Formula, Symmetry, System, Method, Remark, Result, lab value
SrLaCuGa, F4̄3m, -, HSE06 hybrid DFT, -, single-crystal elastic constant C44 27.47 GPa; ν (Hill average) 0.267; longitudinal sound velocity vl (polycrystalline) 3.642 km/s; polycrystalline shear wave velocity 2.054 km/s; θD from elastic constants 226.3 K, -
ordered Hf₀.₅Zr₀.₅Mo, P4/mmm, -, r2SCAN meta-GGA, -, mass per unit volume 10.47 g cm⁻³; mean nearest-neighbour (NN) spacing 2.874 Å; lattice parameter along the a axis 3.316 Å; c-axis lattice parameter 6.662 Å; average nearest-neighbor distance at the 8-coordinate Zr site 2.873 Å, -
ReB2-type RuB₂, P6₃/mmc, uniaxial strain ε = +2% along [0001], r2SCAN-L, -, mean density of states in a window of roughly ±0.2 eV centred on EF 0.397 states/eV per atom; tension-positive uniaxial stress 13.83 GPa, -
Al₂Se₅, I4/m, -, PET-MAD-S 1.6 (machine-learned potential), -, bulk modulus B0 25 GPa, -
Ag₂CdGeSeTe₃, Cm, uniaxial strain ε = -1% along [100], GGA-PBEsol, -, frequency of the lowest Γ-point optical mode (negative values denote imaginary frequencies) 26.82 1/cm, -
ordered CdS₀.₄Se₀.₄Te₀.₂, R3m, -, PET-MAD-S 1.6 (machine-learned potential), -, arithmetic mean of the Voigt and Reuss shear moduli 15.89 GPa; polycrystalline Young's modulus (Hill) 43.05 GPa; single-crystal elastic constant C11 72.05 GPa; single-crystal elastic constant C12 41.28 GPa; single-crystal elastic constant C13 34.49 GPa; single-crystal elastic constant C33 79.52 GPa, -
ordered In₀.₇₅Al₀.₂₅P₀.₅Sb₀.₅, Pmm2, -, r2SCAN+SOC, -, average volume per atom 29 Å³/atom, -
ZrTiPbS2, Cmcm, -, HSE12s, -, average volume per atom 21 Å³/atom, -
CrSnO₂, P6₃/mmc, -, HSE06 hybrid DFT, -, frequency of the lowest Γ-point optical mode (negative values denote imaginary frequencies) 41.43 1/cm, -
Au₂AgGa₂, P3̄m1, -, RPA@PBEsol, doubtful: it includes the strain energy of another functional's geometry, E_f -0.1 eV atom⁻¹, -
Ba₂Hf₃S₈, C2/m, -, GGA-PBEsol, -, mean clamped-ion dielectric constant 6.540; directionally averaged long-wavelength refractive index 2.557, -
AgCuZn₂, Pmmn, -, PET-OMat-S (machine-learned potential), -, θD from elastic constants 202.7 K, -
La₂YAlO₆, R3̄, -, PET-MAD-S 1.6+D3(BJ) (machine-learned potential), without LO-TO splitting, highest phonon wavenumber at q = 0 (without LO–TO splitting) 698 1/cm, -
Rh2O3(II)-type In₂O₃, -, "under uniaxial strain of +1.5% in the [010] direction, other dimensions fixed", sX-LDA, -, calculated direct band gap 2.155 eV, "unstrained In2O3 (cubic, Ia-3): band gap = 2.8 eV (direct)"
V₄Ni, C2/m, under biaxial strain of +3% in the (001) plane, GGA-PBEsol, -, average volume per atom 13 Å³/atom, -
ordered GaP₀.₇₅As₀.₂₅, P4̄3m, -, r2SCAN50, -, calculated energy band gap 3.9 eV, "GaP0.75As0.25 (alloy, F-43m): band gap = 2.12 eV (300 K, indirect, single-crystal epitaxial film, optical measurement)"
Y₂CuGa, Fm3̄m, -, WC, -, frequency of the lowest Γ-point optical mode (negative values denote imaginary frequencies) 74.36 1/cm, -
In4AlP5, I-4m2, -, WC, doubtful: it includes the strain energy of another functional's geometry, E_f -0.3 eV atom⁻¹, -
V₈Au, I4/mmm, -, HSE12, -, calculated energy band gap 0.0 eV, -
NbC, Cmcm, -, r2SCAN+SOC, -, average volume per atom 12 Å³/atom, NbC (Fm-3m): volume = 11.16 Å³/atom (diffraction)
hexagonal La₂O₃, P3̄m1, +1.2% shear deformation between [0001] and [112̄0], r2SCAN meta-GGA, without LO-TO splitting, highest phonon wavenumber at q = 0 (without LO–TO splitting) 443 1/cm, "unstrained La2O3 (P-3m1): highest zone-centre phonon = 408 cm⁻¹ (single crystal, Raman spectroscopy)"
Li3AlP2, Ibam, -, HSE06 hybrid DFT, without LO-TO splitting, highest phonon wavenumber at q = 0 (without LO–TO splitting) 521 1/cm, -
LuHgOS, Cmme, -, HSE06 hybrid DFT, -, E_f -1.7 eV atom⁻¹, -
Cu₃Ni₃Sn₂, Fmmm, -, HSE06 hybrid DFT, doubtful: the cell and its end members may not have kept one structure, ΔE_mix vs. Pm3̄m Ni₃Sn and Pm3̄m Cu₃Sn -12.10 meV atom⁻¹, -
ordered Mo₂.₅W₀.₅Pt, C2/m, -, MACE-MPA-0 (machine-learned potential), -, arithmetic mean of the Voigt and Reuss shear moduli 56.94 GPa; polycrystalline Young's modulus (Hill) 156.7 GPa; largest normal-mode wavenumber at the simulation cell's Brillouin-zone center 165.0 1/cm; ΔE_mix vs. P2/m Mo₃Pt and P2/m W₃Pt 0.145 meV atom⁻¹; ν (Hill average) 0.376; longitudinal sound velocity vl (polycrystalline) 4.533 km/s, -
YAg₂In, Fm3̄m, -, HSE06 hybrid DFT, -, average volume per atom 21 Å³/atom, volume = 20.66 Å³/atom (diffraction)
Pb4CdSTe4, R3m, +3.6% shear strain between [11-20] and [1-100], HSE06 hybrid DFT, without LO-TO splitting, highest phonon wavenumber at q = 0 (without LO–TO splitting) 196 1/cm, -
Cs₃Au₂Br, Immm, -, GGA-PBEsol, -, direction-averaged hole mass mh (harmonic mean) 0.834 m_e; arithmetic mean of the Voigt and Reuss shear moduli 4.82 GPa; polycrystalline Young's modulus (Hill) 12.58 GPa; ν (Hill average) 0.305; longitudinal sound velocity vl (polycrystalline) 1.802 km/s, -
Hf₂PtS₃Se₃, P3m1, -, HISS, -, calculated direct band gap 2.291 eV, -
Nb₄CN₂, I4̄m2, -, rev-vdW-DF2, -, mean density of states in a window of roughly ±0.2 eV centred on EF 0.492 states/eV per atom, -
B1 InN, -, uniaxial strain ε = +0.5% along [111], GFN1-xTB (tight binding), -, strain-induced change in total energy 0.180 meV atom⁻¹; tension-positive uniaxial stress 0.676 GPa, -
Na₂CdGeS₄, I4̄2m, -, MACE-MPA-0 (machine-learned potential), -, average volume per atom 22 Å³/atom, -